First-principles data

Formula, Symmetry, System, expt., Theory, Remark, Formation energy [eV per atom]
Pb4C3Ge, P3m1, -, -, rev-vdW-DF2, -, 1.27
fluorite-type platinum dialuminide, -, -, formation enthalpy = -252 kJ/mol (quoted from the de Boer and Pretorius compilations), GGA-PBE, -, -0.90
ordered Al0.5Ga0.5As, P4/mmm, -, -, GGA-PBEsol, -, -0.14
ordered GeSSe0.5Te0.5, P3m1, -, -, LDA, doubtful: it includes the strain energy of another functional's geometry, -0.18
Cu6SnSb, Pmm2, -, -, r²SCAN, doubtful: it includes the strain energy of another functional's geometry, 0.06
Al3PAs2, Imm2, -, -, TPSS, -, -0.54
InGa4AlP6, R3, -, -, MACE-MPA-0 (machine-learned potential), -, -0.41
RuO2, Fm-3m, -, RuO2 (P42/mnm): formation enthalpy = -305 kJ/mol, GGA-PBEsol, -, -0.99
Hg3PO4Cl, P2_13, -, -, revTPSS, doubtful: it includes the strain energy of another functional's geometry, -1.10
Sr2LaTaO6, R-3, -, -, SevenNet-l3i5 (machine-learned potential), -, -3.10
PtPdGeSi, P2_1/m, -, -, r²SCAN, -, -0.53
CaMg4Sc, F-43m, -, -, GGA-PBEsol, -, -0.02
Mo2Ru2NiSi4, P3m1, -, -, GGA-PBEsol, -, -0.08
NbW2C2N, P3m1, -, -, GGA-PBE, doubtful: it includes the strain energy of another functional's geometry, -0.45
CsBiO2, R-3m, -, -, GGA-PBE, -, -1.19
Sr2MnCoO6, P4/mmm, -, -, GGA-PBE, doubtful: it includes the strain energy of another functional's geometry, -2.16
Ge9Si2C5, Pm, -, -, vdW-DF-cx, doubtful: it includes the strain energy of another functional's geometry, 0.61
TlBiCl4, Cmmm, -, -, GGA-PBEsol, -, -0.99
laitakarite (Bi4Se3), -, -, -, PW91, doubtful: it includes the strain energy of another functional's geometry, -0.29
ordered Cd0.5Hg0.5S0.5Se0.5, P3m1, -, -, PET-OMAD-S (machine-learned potential), -, -0.38
Ru3Rh, Pm-3m, -, -, PBE+D3(BJ), -, 0.08
ordered In0.5Ga1.5O3, R32, -, -, GGA-PBE, -, -1.70
Tl2FBr, P4/mmm, -, -, GGA-PBEsol, -, -1.11
HfNb2TiO8, Pm, -, -, SevenNet-0 (machine-learned potential), -, -2.86
Ga2InN3, R3, -, -, r2SCAN+D3(BJ), doubtful: it includes the strain energy of another functional's geometry, -0.43
TiTaTe4, P-3m1, -, -, r2SCAN+rVV10, -, -0.61
GeZrO3, Pm-3m, -, -, GGA-PBE, -, -2.06
ordered In0.8Ga0.2Sb, R3m, -, -, PET-OMat-S (machine-learned potential), -, -0.11
TaNi3, Pmmn, -, -, revTPSS, doubtful: it includes the strain energy of another functional's geometry, -0.36
V2S5 (vanadium(V) sulfide), Cmmm, P2/m symmetry prior to optimization, -, GGA-PBE, -, -0.41
Cd3PBi, Cmme, -, -, PET-OMAD-S (machine-learned potential), -, 0.14
β-tritin tetranitride, -, -, -, PBE+D3(BJ), doubtful: it includes the strain energy of another functional's geometry, 0.23